DFT results

ordered In0.5Ga0.5As (#122) by r²SCAN => average volume per atom 25.5 Å³/atom
Hg2SnMgS4 (#8) by HISS => average volume per atom 24.0 Å³/atom
2H-tungsten diselenide (#194), -1.5% uniaxial deformation along [11-20] by PET-OMAD-S+D3(BJ) (machine-learned potential) => average volume per atom 18.7 Å³/atom [experiment: unstrained WSe2 (P63/mmc): volume 20.15 Å³/atom (diffraction)]
CoRuBaAs2 (#119) by GGA-PBEsol => heat of formation -0.68 eV atom⁻¹
Sn3TeSe5 (#146), (0001) in-plane biaxial strain of -1.5% by rVV10 (remark: without LO-TO splitting) => highest optical phonon frequency at Γ 218 cm⁻¹
PdMoNbTa (#216) by GGA-PBEsol => compression modulus 226 GPa
MnTaRb2F6 (#225) by GGA-PBEsol => average DOS within approximately ±0.2 eV of the Fermi level 0.424 states/eV per atom, spin polarisation near the Fermi level -94.29 %, largest atomic spin magnetic moment 4.117 Bohr magnetons
beta-Ga2O3 (C2/m), -1.5% biaxial strain in the (010) plane by r²SCAN => a 12.10 Å, cell length b 3.078 Å, unit-cell edge length c 5.740 Å, volumetric mass density 5.998 g/cm3, mean nearest-neighbor separation 1.854 Å, min. O–1NN distance 1.826 Å [experiment: Ga2O3 (C2/m): a = 4.982, c = 13.433 Å (298 K, on the paper's own axes); unstrained Ga2O3 (β, C2/m): density 5.95 g/cm³]
WO2Cl2 (Pmc21) by DD-r2SCANH+SOC => calculated VBM–CBM gap 4.33 eV [experiment: WO2Cl2 (Cc): band gap 2.8 eV (UV-vis diffuse reflectance)]
CsRbHOI (Cm) by SevenNet-l3i5 (machine-learned potential) (remark: without LO-TO splitting) => highest optical phonon frequency at Γ 3677 cm⁻¹
TiGeO4 (Pmn21) by GGA-PBEsol => average volume per atom 9.9 Å³/atom
Ir4Ti (#87) by PET-OMat-S (machine-learned potential) => average volume per atom 14.6 Å³/atom
ordered Ga0.2Al0.8As0.8Sb0.2 (#44), with the lattice vectors of InAl4As4Sb by r²SCAN => mean nearest-neighbor separation 2.524 Å, mean distance d_avg of the 4 nearest atoms from the Ga site 2.515 Å
PtLaZn (#129) by GGA-PBEsol => average DOS within approximately ±0.2 eV of the Fermi level 0.615 states/eV per atom, Drude ħω_p (rms average over x, y and z) 4.532 eV, Drude ħω_p (ab-plane component) 5.192 eV, Drude ħω_p (c-axis component) 2.773 eV, product of resistivity and electron mean free path, averaged over directions 13.17 10⁻¹⁶ Ω m², in-plane ρλ product 10.14 10⁻¹⁶ Ω m²
Al3RhY3Ge2 (#189) by GGA-PBEsol => average DOS within approximately ±0.2 eV of the Fermi level 0.282 states/eV per atom, shear modulus (VRH average) 73.92 GPa, VRH Young's modulus 178.5 GPa, single-crystal elastic constant C11 175.7 GPa, single-crystal elastic constant C12 52.00 GPa, single-crystal elastic constant C13 67.06 GPa
SnSc4O8 (#12) by r²SCAN => average electron effective mass 0.76 mₑ
Pt9NiMn2 (#164), (0001) in-plane biaxial strain of +1.6% by GGA-PBEsol => a 5.540 Å, unit-cell edge length c 6.602 Å, volumetric mass density 18.21 g/cm3, mean nearest-neighbor separation 2.709 Å, min. Ni–1NN distance 2.710 Å, distance from Ni to its farthest first-shell neighbor 2.770 Å
AlCu (#6) by r²SCAN => average volume per atom 13.2 Å³/atom [experiment: AlCu (C2/m): volume 14.03 Å³/atom (diffraction)]
In4P2AsSb (P3m1) by GGA-PBEsol => heat of formation -0.13 eV atom⁻¹
ordered In0.6Ga0.4As (#119) by GGA-PBEsol => heat of formation -0.22 eV atom⁻¹
SmAs2O4Br (#123) by MACE-MPA-0 (machine-learned potential) (remark: without LO-TO splitting) => highest optical phonon frequency at Γ 481 cm⁻¹
SnCu2Sb2 (#166) by GGA-PBEsol => average DOS within approximately ±0.2 eV of the Fermi level 0.481 states/eV per atom
AlTlCu2S3Se (#1) by GGA-PBEsol => minimum optical phonon frequency ω_min at the Γ point (imaginary modes negative) 60.85 cm⁻¹
CoWZrSi2 (#119), (110) in-plane biaxial strain of +3% by r²SCAN => average volume per atom 15.9 Å³/atom
AlMo (#65) by LDA => average volume per atom 14.6 Å³/atom
CaF2 (Fm-3m), +1% biaxial strain in the (110) plane by LDA => average volume per atom 13.0 Å³/atom [experiment: unstrained CaF2 (Fm-3m): volume 13.59 Å³/atom (298 K, diffraction)]
AlPd2Mg6 (#164) by optB88-vdW (remark: doubtful: it includes the strain energy of another functional's geometry) => heat of formation -0.33 eV atom⁻¹
ScAl5N6 (P3m1) by GGA-PBEsol => single-crystal elastic constant C33 310.1 GPa, single-crystal elastic constant C44 66.29 GPa, ν_H 0.298, v_L (polycrystal) 9.583 km s⁻¹, v_t (polycrystal) 5.136 km s⁻¹, Θ_D (elastic) 766.9 K
Zn2MgBa (#38) by r²SCAN => heat of formation -0.10 eV atom⁻¹
Ca3Ga3Si2TaO14 (#150) by HSE06 => average volume per atom 12.4 Å³/atom [experiment: volume 12.34 Å³/atom (293 K, diffraction)]
In2Sc2YN5 (#8), ε_biax = +4.5% in the (001) plane, all other strains zero by GGA-PBEsol => minimum optical phonon frequency ω_min at the Γ point (imaginary modes negative) 22.10 cm⁻¹
Ga2AgTa (#123) by GGA-PBEsol => single-crystal elastic constant C33 214.1 GPa, single-crystal elastic constant C44 60.34 GPa, ν_H 0.329, v_L (polycrystal) 4.477 km s⁻¹, v_t (polycrystal) 2.259 km s⁻¹, Θ_D (elastic) 300.5 K